Computed values

compound	symmetry	case	theory	result	lab value
orthorhombic TaBeB	Pnma	-	DFT (r2SCAN)	density 10.98 g/cm³; energy above competing phases 178 meV/atom; cohesive energy 6.53 eV/atom; states at Fermi level 0.09 per eV per atom	-
orthorhombic SrMgSnF6	Pmn2_1	-	r2SCAN+rVV10	formation energy -3.52 eV/atom	-
cubic Ti3Mo	Fm-3m	-	DFT (r2SCAN)	magnetic moment 0.67 μB/atom	-
cubic Ag3Sb	Fm-3m	-	DFT (r2SCAN)	formation energy 0.11 eV/atom	Ag3Sb (Pmm2): formation enthalpy 1.13 kJ/mol (powder, EMF of galvanic cells against temperature)
orthorhombic Cs2FeAs2	Ibam	-	DFT (r2SCAN)	calculated band gap 0.00 eV	-
tetragonal SrTiO3	I4/mcm	-	r2SCANh	calculated least direct gap 3.16 eV; density 5.16 g/cm³; energy above competing phases -48 meV/atom	band gap 3.26 eV (perovskite, single crystal, 3 K, optical absorption); SrTiO3 (cubic, Pm-3m): density 5.11 g/cm³
triclinic Mn4AsCl5	P-1	-	r2SCAN+U+rVV10	volume 23.3 Å³/atom	-
monoclinic Na2CO3	C2/m	treated as non-magnetic	DFT (r2SCAN)	density 2.61 g/cm³; cohesive energy 4.92 eV/atom	Na2CO3 (C2/m): density 2.5 g/cm³ (powder, 298 K, approximate value), cohesive energy 2809.5 kJ/mol (enthalpy of atomisation at 298 K)